* tetragonal AlGa2InP4 [I-42m]: PBEsol on HSE06 bands + SOC μp at 300 K (isotropic average) 159.6 cm²/Vs, in-plane (ab) hole mobility at 300 K 161.0 cm²/Vs, mobility of holes in the c direction at 300 K 156.7 cm²/Vs
* tetragonal AlBP2 [P-4m2], at 12 GPa: PBEsol on HSE06 bands + SOC μp at 300 K (isotropic average) 536.0 cm²/Vs, in-plane (ab) hole mobility at 300 K 537.0 cm²/Vs
* trigonal C2SiZr [P3m1]: PBEsol on HSE06 bands + SOC μp at 300 K (isotropic average) 120.1 cm²/Vs, in-plane (ab) hole mobility at 300 K 177.4 cm²/Vs
* ScInN2 [I41/amd], -0.75% biaxial strain in the (001) plane: PBEsol on HSE06 bands + SOC (remark: doubtful) μp at 300 K (isotropic average) 109.4 cm²/Vs, average μh in the strain plane at 300 K 162.7 cm²/Vs, hole mobility perpendicular to the strained plane at 300 K 2.814 cm²/Vs
* rhombohedral BP [R-3m]: PBEsol on HSE06 bands + SOC (remark: doubtful) μp at 300 K (isotropic average) 2801 cm²/Vs, in-plane (ab) hole mobility at 300 K 947.5 cm²/Vs, mobility of holes in the c direction at 300 K 6507 cm²/Vs [observed: BP (F-43m): hole mobility 500 cm²/(V s) (1e+18 carriers per cm³, 295 K); BP (adamantine, F-43m): hole mobility 500 cm²/(V s) (300 K, Hall mobility); BP (sphalerite, F-43m): hole mobility 70 cm²/(V s) (300 K, low-temperature form)]
* NbIrSn [F-43m], +0.8% biaxial strain in the (001) plane: PBEsol on HSE06 bands + SOC μp at 300 K (isotropic average) 80.17 cm²/Vs, average μh in the strain plane at 300 K 83.74 cm²/Vs, hole mobility perpendicular to the strained plane at 300 K 73.04 cm²/Vs
* trigonal C4Si3Ti [P3m1], +1.6% uniaxial strain along [1-100]: PBEsol on HSE06 bands + SOC μp at 300 K (isotropic average) 163.6 cm²/Vs, hole mobility along the stress direction at 300 K 82.48 cm²/Vs, average hole mobility perpendicular to the stress at 300 K 204.2 cm²/Vs
* tetragonal Ge2Si [I-4m2], +3% shear strain between [001] and [110]: PBEsol on HSE06 bands + SOC μp at 300 K (isotropic average) 4340 cm²/Vs
* rhombohedral B2PSb [R3m], +1.5% biaxial strain in the (11-20) plane: PBEsol on HSE06 bands + SOC (remark: doubtful) μp at 300 K (isotropic average) 2371 cm²/Vs, average μh in the strain plane at 300 K 1562 cm²/Vs, hole mobility perpendicular to the strained plane at 300 K 3988 cm²/Vs
* cubic HfLiRhSi [F-43m]: PBEsol on HSE06 bands + SOC μp at 300 K (isotropic average) 62.03 cm²/Vs
* cubic PtSiTi [F-43m], +2% biaxial strain in the (110) plane: PBEsol on HSE06 bands + SOC μp at 300 K (isotropic average) 114.5 cm²/Vs, average μh in the strain plane at 300 K 72.82 cm²/Vs, hole mobility perpendicular to the strained plane at 300 K 197.8 cm²/Vs
* half-Heusler GePtTi [F-43m], -1.6% biaxial strain in the (001) plane: PBEsol on HSE06 bands + SOC μp at 300 K (isotropic average) 94.52 cm²/Vs, average μh in the strain plane at 300 K 100.6 cm²/Vs, hole mobility perpendicular to the strained plane at 300 K 82.29 cm²/Vs
* trigonal C3Si2Ti [P3m1], -1% uniaxial strain along [0001]: PBEsol on HSE06 bands + SOC μp at 300 K (isotropic average) 105.2 cm²/Vs, hole mobility along the stress direction at 300 K 58.98 cm²/Vs, average hole mobility perpendicular to the stress at 300 K 128.3 cm²/Vs
* rhombohedral S2TlY [R3m]: PBEsol on HSE06 bands + SOC μp at 300 K (isotropic average) 68.86 cm²/Vs, in-plane (ab) hole mobility at 300 K 53.05 cm²/Vs, mobility of holes in the c direction at 300 K 100.5 cm²/Vs
* rhombohedral Al2PSb [R3m], at 2 GPa: PBEsol on HSE06 bands + SOC (remark: doubtful: the k-mesh, or the interpolation on it, may be too coarse) μp at 300 K (isotropic average) 697.0 cm²/Vs, in-plane (ab) hole mobility at 300 K 974.8 cm²/Vs, mobility of holes in the c direction at 300 K 141.4 cm²/Vs
* trigonal AlGaSTe [P3m1], -1.6% biaxial strain in the (0001) plane: PBEsol on HSE06 bands + SOC (remark: doubtful) μp at 300 K (isotropic average) 207.3 cm²/Vs, average μh in the strain plane at 300 K 310.7 cm²/Vs, hole mobility perpendicular to the strained plane at 300 K 0.355 cm²/Vs